First-principles data

At the RPBE on r2SCAN geometries level, Ta$_2$AlC in P6$_3$/mmc, hexagonal shows a heat of formation (against diamond) of -0.56 eV per atom.
At the r2SCAN+rVV10//rev-vdW-DF2 level, Zr$_2$Zn in I4/mmm, tetragonal (remark: not checked against measurements; has imaginary modes) shows a heat of formation of -0.21 eV per atom.
As measured, HfB2 (P6/mmm) has a formation enthalpy of -80 kcal/mol, or -1.16 eV/atom (298 K). At the RPBE//rev-vdW-DF2 level, AlB2-type HfB$_2$ in P6/mmm, hexagonal (remark: not checked against measurements) shows a heat of formation of -0.98 eV per atom.
As measured, WB (I41/amd) has a formation enthalpy of -0.368 eV/atom (tetragonal, 298 K). According to optB88-vdW//rev-vdW-DF2, alpha-WB in I41/amd (remark: not checked against measurements) has a heat of formation of -0.31 eV per atom.
Measurements on RuO4 (phase not stated) find a formation enthalpy of -239.3 kJ/mol. According to rev-vdW-DF2, RuO$_4$ in P-43n, cubic (remark: not checked against measurements) has a heat of formation of -0.75 eV per atom.
In experiments on PdAl (phase not stated), the formation enthalpy is -180 kJ/mol. At the r2SCAN+rVV10//rev-vdW-DF2 level, FeSi-type PdAl (remark: counts from a falsely ferromagnetic state of an element) shows a heat of formation of -0.92 eV per atom.
At the RPBE//rev-vdW-DF2 level, Ta2P in Pnnm (remark: not checked against measurements) shows a heat of formation (from solid Ta and black phosphorus) of -0.73 eV per atom.
According to RPBE//rev-vdW-DF2, Pd$_2$B in Pnnm, orthorhombic (remark: not checked against measurements; counts from a falsely ferromagnetic state of an element) has a heat of formation of -0.28 eV per atom.
Measurements on NiSi2 (Fm-3m) find a formation enthalpy of -87.7 kJ/mol (thermochemical value of Oelsen and Samson-Himmelstjerna). At the RPBE//rev-vdW-DF2 level, CaF2-type NiSi$_2$ shows a heat of formation of -0.32 eV per atom.
As measured, B4C (R-3m) has a formation enthalpy of -71 kJ/mol (298 K). At the RPBE//rev-vdW-DF2 level, rhombohedral B$_4$C in R-3m, rhombohedral (remark: not checked against measurements) shows a heat of formation of -0.03 eV per atom.
At the optB88-vdW//rev-vdW-DF2 level, BiI3-type VI$_3$ (remark: not checked against measurements; open d shells are described poorly without a U) shows a heat of formation (from solid V and I₂ gas) of -0.87 eV per atom.
According to r2SCAN+rVV10//rev-vdW-DF2, alpha-B$_2$O$_3$ (remark: not checked against measurements; has imaginary modes) has a heat of formation (from α-boron and O₂ gas) of -2.57 eV per atom.
At the r2SCAN+rVV10//rev-vdW-DF2 level, skutterudite NiP$_3$ (remark: not checked against measurements) shows a heat of formation (from solid Ni and black phosphorus) of -0.35 eV per atom.
According to rev-vdW-DF2, MoOBr4 in P-1 (remark: not checked against measurements; has imaginary modes) has a heat of formation (from solid Mo and O₂ gas and Br₂ gas) of -1.02 eV per atom.
According to RPBE on r2SCAN geometries, NbC in Fm-3m, cubic has a heat of formation (against diamond) of -0.61 eV per atom.
According to RPBE//rev-vdW-DF2, L12 Pt3Zn in Pm-3m (remark: not checked against measurements) has a heat of formation of -0.32 eV per atom.